{"compound": "ThCu2Si2", "space_group": "I4/mmm", "system": "La substituting for Th, 1 in 5", "method": "DFT-PBEsol", "D(E) averaged from about 0.4 eV below to about 0.4 eV above EF [states/eV per atom]": 0.278}
{"compound": "MnPtSb", "space_group": "P4_2/mmc, no. 131", "method": "DFT-PBEsol", "D(E) averaged from about 0.4 eV below to about 0.4 eV above EF [states/eV per atom]": 0.504, "degree of spin polarisation around EF [%]": -18.92, "maximum site-projected spin moment [Bohr magnetons]": 3.949, "measured": "MnPtSb (F-43m): ordered moment = 4.02 μB (for Mn, XMCD sum rules)"}
{"compound": "ZrSnS2Te2", "space_group": "P3m1, no. 156", "method": "DFT-PBEsol", "D(E) averaged from about 0.4 eV below to about 0.4 eV above EF [states/eV per atom]": 0.297}
{"compound": "CuZnO2", "space_group": "R3m", "system": "In substituting for Zn, 14.3% In", "method": "MS2", "D(E) averaged from about 0.4 eV below to about 0.4 eV above EF [states/eV per atom]": 0.538}
{"compound": "In4GaSb5", "space_group": "R3m, no. 160", "system": "neutral antimony monovacancy (site 2 of 5), 30-atom cell", "method": "DFT-r2SCAN", "D(E) averaged from about 0.4 eV below to about 0.4 eV above EF [states/eV per atom]": 0.190}
{"compound": "HfTiS2Se2", "space_group": "Pm", "system": "neutral Se-on-S antisite (next to 2 Hf and 1 Ti), 24-atom cell", "method": "r2SCAN+rVV10", "remark": "doubtful: the average over energy may be far from the value at the Fermi level itself, and can even change the other way", "D(E) averaged from about 0.4 eV below to about 0.4 eV above EF [states/eV per atom]": 0.110}
{"compound": "WTaS4", "space_group": "P-6m2, no. 187", "method": "DFT-r2SCAN", "D(E) averaged from about 0.4 eV below to about 0.4 eV above EF [states/eV per atom]": 0.322}
{"compound": "PbGe7", "space_group": "Pmm2, no. 25", "method": "DFT (LDA)", "D(E) averaged from about 0.4 eV below to about 0.4 eV above EF [states/eV per atom]": 0.079}
{"compound": "L12-ordered Au3Cu", "system": "substitutional zinc impurity at the copper site, 1 in 8", "method": "SCAN", "D(E) averaged from about 0.4 eV below to about 0.4 eV above EF [states/eV per atom]": 0.292}
{"compound": "Mn2Co21B6", "space_group": "Fm-3m, no. 225", "system": "substitutional iron impurity at the cobalt site (12-fold site), 1 in 21", "method": "DFT-PBEsol", "remark": "doubtful", "D(E) averaged from about 0.4 eV below to about 0.4 eV above EF [states/eV per atom]": 1.173, "degree of spin polarisation around EF [%]": -23.39, "M_tot per cell [Bohr magnetons]": 26.3}
{"compound": "IrPtO4", "space_group": "P-3m1, no. 164", "system": "substitutional chlorine impurity at the oxygen site (next to 3 Pt), under -1.6% of biaxial strain in the (0001) plane, 25% Cl", "method": "AM05", "D(E) averaged from about 0.4 eV below to about 0.4 eV above EF [states/eV per atom]": 0.932}
{"compound": "Ti2CoAl3", "space_group": "Pmm2, no. 25", "system": "neutral aluminum monovacancy (site 5 of 6), 48-atom cell", "method": "DFT-PBEsol", "D(E) averaged from about 0.4 eV below to about 0.4 eV above EF [states/eV per atom]": 0.768, "degree of spin polarisation around EF [%]": 0.71, "M_tot per cell [Bohr magnetons]": 2.516, "maximum site-projected spin moment [Bohr magnetons]": 0.819}
{"compound": "Ti2CN", "space_group": "P-3m1, no. 164", "system": "neutral titanium monovacancy (next to 3 C and 3 N), 48-atom cell", "method": "DFT-PBEsol", "D(E) averaged from about 0.4 eV below to about 0.4 eV above EF [states/eV per atom]": 0.296}
{"compound": "carborundum", "space_group": "Imm2, no. 44", "method": "DFT-PBEsol", "D(E) averaged from about 0.4 eV below to about 0.4 eV above EF [states/eV per atom]": 0.199}
{"compound": "WHfS2Te2", "space_group": "P-6m2, no. 187", "method": "DFT-PBE", "D(E) averaged from about 0.4 eV below to about 0.4 eV above EF [states/eV per atom]": 0.411}
{"compound": "Mo2CB", "space_group": "R-3m, no. 166", "system": "neutral boron monovacancy, 28-atom cell", "method": "DFT (LDA)", "D(E) averaged from about 0.4 eV below to about 0.4 eV above EF [states/eV per atom]": 0.502}
{"compound": "IrWO5", "space_group": "Amm2", "method": "DFT-PBE", "D(E) averaged from about 0.4 eV below to about 0.4 eV above EF [states/eV per atom]": 0.270}
{"compound": "Ru5Rh", "space_group": "Pmm2, no. 25", "system": "substitutional silver impurity at the rhodium site, 25% Ag", "method": "optB88-vdW", "D(E) averaged from about 0.4 eV below to about 0.4 eV above EF [states/eV per atom]": 0.969}
{"compound": "Sn2GeSi", "space_group": "P3m1, no. 156", "method": "DFT-r2SCAN", "D(E) averaged from about 0.4 eV below to about 0.4 eV above EF [states/eV per atom]": 0.114}
{"compound": "Co3Pt2Cu3", "space_group": "P4mm, no. 99", "system": "substitutional iridium impurity at the platinum site (next to 4 Co and 8 Cu), 25% Ir", "method": "WC", "D(E) averaged from about 0.4 eV below to about 0.4 eV above EF [states/eV per atom]": 0.918, "degree of spin polarisation around EF [%]": -43.40, "M_tot per cell [Bohr magnetons]": 11.93, "maximum site-projected spin moment [Bohr magnetons]": 1.739}
{"compound": "SnPbGe2", "space_group": "Pmm2, no. 25", "system": "substitutional indium impurity at the tin site, 12.5% In", "method": "DFT-PBEsol", "D(E) averaged from about 0.4 eV below to about 0.4 eV above EF [states/eV per atom]": 0.244}
{"compound": "TbYGa4", "space_group": "P6/mmm, no. 191", "system": "neutral gallium monovacancy, 24-atom cell", "method": "DFT-PBEsol", "remark": "doubtful", "D(E) averaged from about 0.4 eV below to about 0.4 eV above EF [states/eV per atom]": 1.435, "M_tot per cell [Bohr magnetons]": 23.93}
{"compound": "VWN2", "space_group": "Imm2", "method": "DFT-r2SCAN", "D(E) averaged from about 0.4 eV below to about 0.4 eV above EF [states/eV per atom]": 0.491}
{"compound": "Si3C2", "space_group": "R-3m", "method": "DFT-PBE", "D(E) averaged from about 0.4 eV below to about 0.4 eV above EF [states/eV per atom]": 0.149}
{"compound": "HfNbCN", "space_group": "R3m, no. 160", "method": "DFT-r2SCAN", "D(E) averaged from about 0.4 eV below to about 0.4 eV above EF [states/eV per atom]": 0.307}
{"compound": "copper aluminum telluride", "space_group": "P-3m1, no. 164", "system": "neutral tellurium-on-copper antisite, 36-atom cell", "method": "DFT-PBEsol", "D(E) averaged from about 0.4 eV below to about 0.4 eV above EF [states/eV per atom]": 0.254}
{"compound": "TiMo3N4", "space_group": "P-6m2, no. 187", "system": "neutral molybdenum monovacancy (site 2 of 2), 32-atom cell", "method": "DFT-PBE", "D(E) averaged from about 0.4 eV below to about 0.4 eV above EF [states/eV per atom]": 0.420}
{"compound": "Li4Sr", "space_group": "P6_3/mmc, no. 194", "method": "AM05", "D(E) averaged from about 0.4 eV below to about 0.4 eV above EF [states/eV per atom]": 0.644}
{"compound": "Nb2Rh5Cu2Al5", "space_group": "P4mm", "system": "Sn substituting for Al (site 4 of 5), 10% Sn", "method": "DFT (LDA)", "remark": "doubtful: the average over energy may be far from the value at the Fermi level itself, and can even change the other way", "D(E) averaged from about 0.4 eV below to about 0.4 eV above EF [states/eV per atom]": 0.439}
{"compound": "cubic strontium ferrate(IV)", "method": "DFT-PBEsol", "D(E) averaged from about 0.4 eV below to about 0.4 eV above EF [states/eV per atom]": 0.242, "degree of spin polarisation around EF [%]": -28.27, "maximum site-projected spin moment [Bohr magnetons]": 2.941, "measured": "ordered moment = 2.7 μB (cubic perovskite, for Fe, spiral order, near-stoichiometric oxygen)"}
{"compound": "Ta2Mo3C5", "space_group": "P-6m2, no. 187", "method": "DFT-r2SCAN", "D(E) averaged from about 0.4 eV below to about 0.4 eV above EF [states/eV per atom]": 0.408}
{"compound": "Ni2CuAl3", "space_group": "P4mm, no. 99", "method": "r2SCAN+rVV10", "D(E) averaged from about 0.4 eV below to about 0.4 eV above EF [states/eV per atom]": 0.308}